Simulation summary

Formula & Symmetry & Case & experiment & Theory & Remark & Calculated Eg^dir [eV] \\
\hline
BaPd(IO3)4 & P1 & - & band gap = 1.97 eV (UV-vis diffuse reflectance) & DFT-HSE06 & - & 3.98 \\
B2 BrCs & - & geometry: r2SCAN-rVV10 & band gap = 7.3 eV & GLLB-SC & - & 8.29 \\
double perovskite AlCa2O6Ta & - & - & - & HSE06+D3 & - & 6.09 \\
EuK2Se5Si & P2_1/c & geometry: r2SCAN-rVV10 & band gap = 2.0 eV (monoclinic) & r2SCANh & - & 1.29 \\
PbVO3Cl & Pnma & on the r2SCAN+rVV10 structure & band gap = 2.25 eV (powder, diffuse reflectance) & HSE06 with spin-orbit coupling & - & 3.28 \\
α-NaFeO2-type BiKSe2 & - & geometry: r2SCAN-rVV10 & BiKSe2 (alloy, Fm-3m): band gap = 0.84 eV (diffuse reflectance) & G0W0@HSE06 & - & 2.46 \\
spinel CdS4Tm2 & - & - & optical gap = 2.4 eV (spinel, approximate, optical absorption) & PBE0 & 4f levels left out & 2.82 \\
BaF4Mn & Cmc2_1 & - & - & HSEsol & - & 5.09 \\
InNaO2 & R-3m & r²SCAN-relaxed geometry & band gap = 3.85 eV (powder, diffuse reflectance) & G0W0@PBE & - & 3.94 \\
Cl2Yb & Pbca & - & - & r2SCAN0 & - & 4.42 \\
iridarsenite (IrAs2) & P21/c & - & - & BEEF-vdW & - & 0.82 \\
Se5SnSr2 & P2_12_12 & - & - & HSE06+D3 & - & 1.80 \\
B2O10Pb4S & P2_1/c & r²SCAN-relaxed geometry & band gap = 4.03 eV (monoclinic) & G0W0@r2SCAN, plus r2SCAN's shift by spin-orbit coupling & - & 4.89 \\
CsBiGeS4 & P21/c & - & - & HSEsol & - & 2.84 \\
CsI3Sn & Pnma & geometry: r2SCAN-rVV10 & - & r2SCANh & it relaxed far from the starting structure & 1.18 \\
CdSc2S4 & Fd-3m & on the r2SCAN structure & optical gap = 2.3 eV (spinel, optical absorption) & G0W0@r2SCAN & - & 2.46 \\
ZnAs & Pbca & - & - & DFT-HSE06 & - & 1.42 \\
Ag7PbP3S12 & P21/c & - & - & AM05 & - & 1.67 \\
pyrite-type RuS2 & Pa-3 & r²SCAN-relaxed geometry & smallest direct gap = 1.85 eV & CAM-B3LYP & - & 4.95 \\
cubic perovskite Cl3CsSn & - & - & optical gap = 2.83 eV (at room temperature, by diffuse reflectance, on a powder) & r2SCAN, corrected for spin-orbit coupling & - & 0.63 \\
xenotime O4PTb & - & - & - & DFT-HSE06 & 4f levels left out & 7.97 \\
Mo3Ni2O8 & P6_3mc & - & - & revTPSS & - & 0.64 \\
alpha-Cl6W & - & - & - & HSE06, corrected for spin-orbit coupling & - & 2.90 \\
CaCuP2O7 & P21/c & - & - & DFT-HSE06 & - & 4.26 \\